First-principles data

| Formula | Space group | System | Method | Result | experiment |
|---|---|---|---|---|---|
| 3R-CuInO₂ | - | - | DFT (PBE) | lattice parameter a 3.360 Å; c-axis lattice parameter 17.52 Å; ρ 6.117 g cm⁻³; average nearest-neighbor distance 1.942 Å; distance from indium to the closest atom in its first coordination shell 2.215 Å; distance from In to its farthest first-shell neighbor 2.215 Å | a = 3.292, c = 17.388 Å (diffraction) |
| TiTaSiGe | Pmmm | +1% (001) biaxial strain | DFT (r2SCAN) | lattice parameter a 3.635 Å; b lattice parameter 4.694 Å; c-axis lattice parameter 7.449 Å; ρ 8.610 g cm⁻³; average nearest-neighbor distance 2.588 Å; distance from tantalum to the closest atom in its first coordination shell 2.629 Å | - |
| PtCu₄ | R-3m | +0.5% (0001) biaxial strain | DFT (r2SCAN) | lattice parameter a 2.649 Å; c-axis lattice parameter 31.12 Å; ρ 11.83 g cm⁻³; average nearest-neighbor distance 2.536 Å; distance from copper to the closest atom in its first coordination shell 2.507 Å; distance from Cu to its farthest first-shell neighbor 2.676 Å | - |
| WCrCN | I-4m2 | P = 4 GPa | DFT (PBEsol) | lattice parameter a 4.194 Å; c-axis lattice parameter 8.427 Å; ρ 11.73 g cm⁻³; average nearest-neighbor distance 2.055 Å; distance from carbon to the closest atom in its first coordination shell 2.041 Å; distance from C to its farthest first-shell neighbor 2.173 Å | - |
| MoReS₃Te | P3m1 | - | PBE+D3(BJ) | lattice parameter a 3.286 Å; c-axis lattice parameter 12.21 Å; ρ 7.355 g cm⁻³; average nearest-neighbor distance 2.451 Å | - |
| HfMo3N4 | P-3m1 | -3% biaxial strain in the (0001) plane | DFT (r2SCAN) | lattice parameter a 2.812 Å; c-axis lattice parameter 11.64 Å; ρ 10.88 g cm⁻³; average nearest-neighbor distance 2.164 Å; distance from nitrogen to the closest atom in its first coordination shell 2.150 Å; distance from N to its farthest first-shell neighbor 2.241 Å | - |
| AgCrSeTe | R3m | -1.5% biaxial strain in the (0001) plane | DFT (PBEsol) | lattice parameter a 3.762 Å; c-axis lattice parameter 21.50 Å; ρ 6.926 g cm⁻³; average nearest-neighbor distance 2.603 Å; distance from silver to the closest atom in its first coordination shell 2.650 Å; distance from Ag to its farthest first-shell neighbor 3.001 Å | - |
| Ni2Cu | I4/mmm | -1% biaxial strain in the (001) plane | DFT (PBEsol) | lattice parameter a 2.444 Å; c-axis lattice parameter 10.65 Å; ρ 9.448 g cm⁻³; average nearest-neighbor distance 2.430 Å; distance from nickel to the closest atom in its first coordination shell 2.424 Å; distance from Ni to its farthest first-shell neighbor 2.504 Å | - |